Benchmark for MgMoTeO6 (P21212)

### Volume
| source | value | notes |
|---|---|---|
| rVV10 | 13.45 Å³/atom | calculated |
| PBE | 14.28 Å³/atom | calculated |
| r²SCAN+rVV10 | 12.92 Å³/atom | calculated |
| r2SCAN | 13.22 Å³/atom | calculated |
| rev-vdW-DF2 | 13.16 Å³/atom | calculated |
| lab | 13.12 Å³/atom | 296 K, diffraction |